| Crystal | Space group | System | Method | Remark | Result | measured |
|---|---|---|---|---|---|---|
| orthorhombic BaCu4Te3 | Cmcm | - | r2SCAN meta-GGA | - | magnetic moment 0.00 Bohr magnetons per atom | - |
| rhombohedral Ni3TeO6 | R3 | - | r2SCAN meta-GGA | - | ΔH_f -1.18 eV/atom | formation enthalpy -1265 kJ/mol (powder, 298 K, transpiration vapour pressure) |
| tetragonal KInH4 | I41/a | - | r2SCAN+rVV10 | - | V/N 16.2 Å^3/atom | - |
| Mg2CuAl3 | R-3m | - | r2SCAN meta-GGA | - | V/N 16.9 Å^3/atom | - |
| monoclinic Ca2WH7 | C2/m | - | r2SCAN meta-GGA | - | V/N 11.1 Å^3/atom | - |
| orthorhombic RbBeBr3 | Immm | - | r2SCAN+rVV10 | - | minimum optical vibrational frequency 20 cm^-1; highest Γ-point phonon frequency including LO–TO splitting 603 cm^-1; total hyperbolic bandwidth 105 cm^-1; lowest polar phonon frequency 53 cm^-1 | - |
| LiScIn2Cl6 | Fm-3m | - | an optimally tuned hybrid (PBE-based, with a spin-orbit correction) | - | calculated E_g^dir − E_g (optimally tuned hybrid) 0.00 eV | - |
| β-PbO | - | - | rev-vdW-DF2 | - | magnetic moment 0.00 Bohr magnetons per atom | - |
| hexagonal Rb3InGaP3 | P-6 | element: In | r2SCAN+rVV10 | - | electric field gradient V_zz at the In site 28.45 10²¹ V/m²; In quadrupolar asymmetry parameter η_Q 0.00; ¹¹⁵In quadrupolar coupling constant C_Q 531.07 MHz; resonance frequency of the uppermost ¹¹⁵In NQR line 88.51 MHz | - |
| tetragonal Cs2NbSCl5 | I4mm | - | r2SCAN+rVV10 | - | ΔH_f -1.94 eV/atom | - |
| NiAs-type CoSb | P63/mmc | - | phonons alone in r2SCAN, at 300 K | - | electron mean free path λ at room temperature (r2SCAN) 9.5 nm | - |
| cubic KTaO3 | - | - | HSE06 hybrid DFT | - | ΔH_f -2.74 eV/atom | formation enthalpy -1408 kJ/mol (perovskite, powder, calorimetry) |
| monoclinic Na2ZrS3 | C2/m | - | r2SCAN+rVV10 | - | V/N 20.7 Å^3/atom | - |
| Lu2SnC MAX phase | - | wavelength: 633, thickness: 10 | r2SCAN+rVV10, for the best-conducting or the mean polarisation | - | lowest plasmon energy (best-conducting or mean polarization) 15.50 eV; photon energy for an interband contribution of 1 to the imaginary permittivity (light polarized along the best-conducting direction or polarization-averaged) 0.86 eV | - |
| orthorhombic ordered K0.5Li0.5F | Pnma | - | r2SCAN meta-GGA | - | ΔH_f -3.00 eV/atom | - |
| Zr11NbSbTe3 | P1 | - | r2SCAN meta-GGA | - | density 7.32 g/cm³; E_hull (compound itself excluded from the hull) 35 meV per atom; cohesive energy per atom 5.44 eV/atom; DOS at the Fermi level 0.73 per eV per atom | - |
| Th2RuZn | Fm-3m | - | r2SCAN meta-GGA | - | density 11.27 g/cm³; E_hull (compound itself excluded from the hull) 191 meV per atom; cohesive energy per atom 5.15 eV/atom; DOS at the Fermi level 0.73 per eV per atom | - |
| anti-K2NiF4-type Ba4As2O | - | - | r2SCAN, of the electrons alone, at long wavelengths | - | optical birefringence 0.101; refractive index n 2.770 | - |
| V2GaAl5 | P4/mmm | - | r2SCAN meta-GGA | - | rms Fermi velocity 2.42 10⁵ m/s | - |
| triclinic RbI2 | P-1 | - | an optimally tuned hybrid (PBE-based, with a spin-orbit correction) | - | calculated E_g^dir − E_g (optimally tuned hybrid) 0.00 eV | - |
| trigonal YOF | - | - | r2SCAN+D4 | - | ΔH_f -4.25 eV/atom | formation enthalpy -1235 kJ/mol (powder, 298 K, oxide melt drop solution calorimetry) |
| orthorhombic ThO(CO3) | Amm2 | - | r2SCAN+rVV10 | - | density 7.31 g/cm³; cohesive energy per atom 7.11 eV/atom | - |
| Li2SbTe9 | P-3m1 | - | r2SCAN+rVV10, for the best-conducting or the mean polarisation | above a zero of ε1 at 5.33 eV that is too damped to count | lowest plasmon energy (best-conducting or mean polarization) 17.23 eV | - |
| orthorhombic CsLi2Cl3 | Pbcn | - | HSE06 hybrid DFT | - | calculated E_g^dir 6.89 eV | - |
| beta-Mg3As2 | P-3m1 | - | r2SCAN meta-GGA | - | total (electronic + ionic) dielectric constant 22.3 | - |
| orthorhombic Cs2TeSe2 | Pmmn | - | r2SCAN+rVV10 | - | ΔH_f -1.03 eV/atom | - |
| rhombohedral Co4BeGaSi2 | R-3m | - | r2SCAN meta-GGA | the magnetic order is undecided | maximum local magnetic moment 0.72 μ_B; saturation magnetisation μ_0M_s 0.26 T; abs(P(E_F)) 44 %; energy change from FM to the most stable non-FM ordering 0.1 meV per magnetic atom | - |
| AlVO4 | C2/m | - | r2SCAN meta-GGA | - | total (electronic + ionic) dielectric constant 19.6 | - |
| MgZn4As3Br | P63mc | - | r2SCAN meta-GGA | - | density 4.93 g/cm³; E_hull (compound itself excluded from the hull) 137 meV per atom; cohesive energy per atom 2.34 eV/atom | - |
| orthorhombic Cu2ZnSiS4 | Pmn21 | - | r2SCAN meta-GGA | - | calculated E_g^dir 1.79 eV | smallest direct gap 3.39 eV (wurtz-stannite, single crystal, E perpendicular to c, extrapolated to 0 K, piezoreflectance) |
| double half-Heusler Ti2FeNiSb2 | I-42d | - | r2SCAN meta-GGA | - | V/N 16.9 Å^3/atom | - |
| tetragonal ThAsSe | I4/mmm | - | r2SCAN+rVV10 | - | fraction of incident solar radiation absorbed by a flat surface 56 %; negative of the ratio of the real to the imaginary part of the permittivity at 633 nm 0.00; spectral reflectance at 633 nm 33 %; luminous transmittance in daylight (200 nm film) 0.0 %; variation of reflectance R with polarisation at 633 nm 5 points; ratio of the two largest principal plasma energies (smaller/larger) 1 | - |